crystal & space group & system & theory & remark & result & lab value \\
\hline
La$_{2}$MgCa & P4/mmm, No. 123 & Sr substituting for Ca (Sr$_{Ca}$), 1/8 substitution & PBEsol & - & density of states within about 0.4 eV of the Fermi level 1.245 states/eV per atom & - \\
ordered Hf$_{0.5}$Zr$_{0.25}$Ti$_{0.25}$Se$_{2}$ & - & Cl substituting for Se (Cl$_{Se}$) (site 2 of 4) in a sheet, 1/16 substitution & TASK & - & work function 4.78 eV & - \\
UNi5 & F-43m & - & MACE-MPA-0 (machine-learned potential) & - & energy of formation -0.25 eV per atom & formation enthalpy = -237.2 kJ/mol (295 K, solution calorimetry in liquid aluminium) \\
ordered W$_{0.5}$Mo$_{0.5}$S$_{0.25}$Se$_{1.75}$ & P3m1, No. 156 & neutral Mo monovacancy (V$_{Mo}$) (next to 6 Se), periodic cell with 36 atoms & r2SCAN+D3(BJ) & doubtful: the moment doesn't fit the electron count, so bands are partly filled on this k-mesh & net spin moment of the cell 0.750 μB; largest spin moment on one atom 0.133 μB & - \\
MnFe5Co2 & Cmm2 & (010) surface, 9.9 Å film & PBEsol & doubtful & net moment 1.89 μB per atom & - \\
CdZn5S4Se2 & Pm & neutral S-on-Se antisite (site 1 of 2), 24-atom cell, from the pure elements & MACE-MPA-0+D3(BJ) (machine-learned potential) & - & defect formation energy -0.26 eV & - \\
BaCaCdAs2 & Cmc21 & - & r2SCAN & - & energy of formation -1.19 eV per atom & - \\
chalcopyrite AlCuS$_{2}$ & I$\bar{4}$2d, No. 122 & Zr substituting for Al (Zr$_{Al}$), 1/10 substitution & HSE06 & - & calculated widest gap near the Fermi level 1.511 eV; calculated gap between filled and empty levels 1.497 eV; net spin moment of the cell 1 μB; largest spin moment on one atom 0.564 μB & undoped AlCuS2 (chalcopyrite, I-42d): band gap = 3.5 eV \\